Fe4CuAl5 (P4/mmm) by PBEsol+DMFT -> maximum dynamically screened moment of a d shell in the paramagnetic state 0.648 μB, maximum instantaneous local moment of a d shell 1.749 μB, quasiparticle mass enhancement factor m*/m_b 1.637
tetragonal HfScIr2 (P4/mmm, tetragonal) by r²SCAN+rVV10 -> N(E) within ~0.4 eV of E_F 0.663 states/eV per atom, E − E(Fm-3m ordering) 4.802 meV atom⁻¹
Hf2Zr3N4 (P-3m1), +1.5% biaxial strain in the (0001) plane by r²SCAN-L -> energy difference ΔE with respect to the unstrained lattice 7.211 meV atom⁻¹, direction-averaged in-plane stress σ_ip (positive for tension) 6.160 GPa
orthorhombic ordered Cd0.25Hg0.75S0.5Te0.25Se0.25 (Imm2, orthorhombic), Imm2 chemical order, 100% hetero-pairs by HSE06 -> calculated bandgap energy 0.3 eV
hexagonal TiPdAl (P63/mmc, hexagonal) by PBEsol -> a-axis lattice constant 4.441 angstrom, unit-cell edge length c 5.243 angstrom, ρ 6.722 g cm⁻³, mean distance to the closest neighbouring atom 2.583 angstrom
RuCo2Si4 (R-3m) by HSE06 -> atomic volume 13 Å3/atom
trigonal TiCo2As2 (P-3m1, trigonal), uniaxial strain ∥ [1-100]: +1.5% by MACE-MPA-0 (machine-learned potential) -> energy difference ΔE with respect to the unstrained lattice 1.119 meV atom⁻¹, uniaxial stress (tension positive) 1.604 GPa
orthorhombic ScZr2Au3Al3 (Amm2, orthorhombic), ε_biax = +2% in the (001) plane by LDA -> N(E) within ~0.2 eV of E_F 0.437 states/eV per atom, energy difference ΔE with respect to the unstrained lattice 9.363 meV atom⁻¹, direction-averaged in-plane stress σ_ip (positive for tension) 4.012 GPa
cubic MgZr3N4 (Pm-3m, cubic) by PBEsol (remark: without LO-TO splitting) -> highest phonon wavenumber at q = 0 (without LO–TO splitting) 528 cm^-1
monoclinic KNaPuCl6 (Cm, monoclinic), ε_biax = +1% in the (001) plane by HSE06 -> maximum local spin moment 4.246 μB
monoclinic C4H8N2S3 (P21, monoclinic), at p = 3 GPa by HSE06+D3 -> calculated bandgap energy 2.2 eV
monoclinic distrontium stannate (Sr2SnO4) (P21/c, monoclinic), uniaxial strain ∥ [010]: +0.8% by r²SCAN+rVV10 -> calculated bandgap energy 3.0 eV [measured: unstrained Sr2SnO4 (Cmce): optical gap 4.6 eV (roughly, at an unstated temperature, by optical absorption)]